compound  space group  case  method  calculated smallest direct gap [eV]  observed
LaCuS2  P21/c  -  PBE+U  1.526  -
WMoSTe3  #156  -  HSE06@PBE  1.129  -
PbSiC2  #156  -  HSE06@PBE  1.112  -
hafnium dioxide  #137  -  HSEsol  6.309  HfO2 (monoclinic, P21/c): smallest direct gap = 5.61 eV (powder, 300 K, diffuse reflectance)
CaPdCl6 (calcium palladium chloride)  #148  -  HSE06 hybrid DFT  2.375  -
beta-Si3N4  P63/m  -  PBE0  6.771  Si3N4 (Fd-3m): band gap = 5.05 eV
gallium orthotantalate  #26  -  GGA-PBEsol  2.909  -
Ga4Te2SeS  -  sheet  SCAN  1.866  -
barium monoxide  #129  in the unit cell of PbO  PBEsol+D3(BJ)  2.497  unstrained BaO (NaCl type, Fm-3m): smallest direct gap = 3.98 eV (single crystal, 2 K, direct gap at X point)
Ga5Al3Se8  P3m1  -  HSE06@PBE  1.949  -
FeSi-type ruthenium monosilicide  -  -  WC  0.320  band gap = 0.31 eV (activated resistivity)
ZrPtS4  P2/m  -1.6% biaxial strain in the (100) plane  HSE06 hybrid DFT  1.594  -